NiTa2O6 (#60) by r2SCAN+U -> average volume per atom 11 Å^3/atom [expt.: NiTa2O6 (P42/mnm): volume = 11.33 Å³/atom (diffraction)]
Ca3NdTbTe3Se2 (#160), wavelength: 633, thickness: 10 by r²SCAN -> absolute reflectance anisotropy between polarizations at 633 nm 25 points
(SF3)(BF4) (#62) by HSE06+D3 -> E_f -2.3 eV/atom [expt.: (SF3)(BF4) (phase not stated): formation enthalpy = -2025 kJ/mol (298 K)]
KUS3 (#62) by r2SCAN with independent particles and HSE06's gap, where absorption reaches 1 per μm -> photon energy at α = 1 × 10⁴ cm⁻¹ 1.77 eV
LiScO2 (#62), (011) surface by r2SCAN+rVV10 -> surface energy γ 1.4 J m⁻²
Ti3BeB5 (#63) by r²SCAN (remark: the magnetic order is undecided) -> max. atomic moment 0.28 μ_B, μ0M 0.08 T, spin polarization ratio at the Fermi energy (absolute value) 35 %, min(E_non-FM) − EFM 3 meV per magnetic atom
RhPTe (Pbca) by HSE -> calculated Eg (direct) 1.44 eV
Cs2MgCdAu2Te4 (#21) by r2SCANh -> ε(0) 10
MgGa2GeN4 (#121) by r²SCAN -> mass density 5.27 g/cm^3, energy relative to competing phases 24 meV atom⁻¹, cohesion energy 4.47 eV/atom
Cs2Cl (#164) by vdW-DF3-opt2 -> mass density 2.74 g/cm^3, energy relative to competing phases 69 meV atom⁻¹, total DOS at the Fermi energy 0.43 per eV per atom
Mo6IrSi (#200), (321) surface by GGA-PBEsol -> surface energy γ 3.2 J m⁻²
CaSO4 (#62) by r2SCAN+rVV10 -> E_f -2.4 eV/atom [expt.: CaSO4 (alpha soluble): formation enthalpy = -1425.2 kJ/mol, or -2.4619 eV/atom]
Li4Si2H (#12) by r²SCAN -> net spin moment 0.0 Bohr magnetons per atom
MnNbTe (#216), (110) surface, treated as non-magnetic by r2SCAN+rVV10 -> surface energy γ 2.0 J m⁻²
TlHg3Cd3GeAs3Se12 (R3), (10-11) surface by r2SCAN+rVV10 -> surface energy γ 0.4 J m⁻²
SrNiH3 (#194), (10-12) surface, treated as non-magnetic by r²SCAN -> work function φ 2.3 eV
K2AlOHF5 (P2) by r²SCAN -> mass density 2.61 g/cm^3, energy relative to competing phases 72 meV atom⁻¹, cohesion energy 4.40 eV/atom
ThRu2Os2As10P2 (#12) by GGA-PBEsol -> calculated Eg (direct) 0.53 eV
MnCO3 (#13) by HSE (remark: without scattering by spins) -> lattice thermal conductivity along the a axis at room temperature from the Boltzmann transport equation with HSE06 3.86 W/(m K), lattice thermal conductivity κb at room temperature from HSE06 BTE calculations 3.50 W/(m K), lattice part of the thermal conductivity parallel to c at room temperature (Boltzmann transport theory, HSE06 hybrid DFT) 3.77 W/(m K), direction-averaged LTC in the isotopically pure limit at room temperature (phonon BTE at the HSE06 level) 3.78 W/(m K), highest principal lattice thermal conductivity at room temperature from the Peierls–Boltzmann equation with the HSE06 hybrid functional 4.22 W/(m K) [expt.: MnCO3 (R-3c): thermal conductivity = 3.85 W/(m K) (polycrystal, 97% dense, 304 K, measured on a machined disk)]
NaSnB6 (#64) by r²SCAN -> calculated Eg (direct) 2.38 eV
Ca3Mg3Al4C4O4 (#166) by HSE -> average volume per atom 12 Å^3/atom
CuSb2 (#225), (210) surface by r2SCAN+rVV10 -> work function φ 4.4 eV
NaCa2Nb3N6 (#12) by r²SCAN -> net spin moment 0.0 Bohr magnetons per atom
In3GaSe4 (P3m1) by HSE -> calculated Eg (direct) 1.26 eV
K6ZnGa4Ge17Si12 (#216) by r²SCAN -> net spin moment 0.0 Bohr magnetons per atom
Mo2RuAl4B2 (#119) by r²SCAN -> mass density 6.34 g/cm^3, energy relative to competing phases 11 meV atom⁻¹, cohesion energy 5.49 eV/atom, total DOS at the Fermi energy 0.17 per eV per atom
CoGa3 (#136) by r²SCAN -> E_f -0.2 eV/atom [expt.: formation enthalpy = -118 kJ/mol (give or take 0.023, by high-temperature direct synthesis calorimetry)]
triclinic CuWO4 by r2SCAN+U -> mass density 7.73 g/cm^3, energy relative to competing phases -7 meV atom⁻¹ [expt.: density = 7.5 g/cm³ (298 K)]
LiCr(TeO3)2 (#143) by HSE06, on the structure from r2SCAN+U -> high-frequency dielectric constant 3.90
Na3LiMg4Al2(PO4)6 (#5) by r²SCAN (remark: without LO-TO splitting) -> highest phonon wavenumber at q = 0 (without LO–TO splitting) 1177 cm-1
CaTa2O6 (#147), (0001) surface by r²SCAN -> ionisation energy 5.9 eV
PbGeS2 (#14), temperature: 300 by derived from AMSET without the carriers' screening of phonons (r2SCAN's bands fitted to HSE06's, with spin-orbit coupling), and from the phonons' Boltzmann equation (r2SCAN+rVV10) -> dimensionless figure of merit at 600 K, optimised over electron concentration, with the phonon thermal conductivity scaled from 300 K 0.63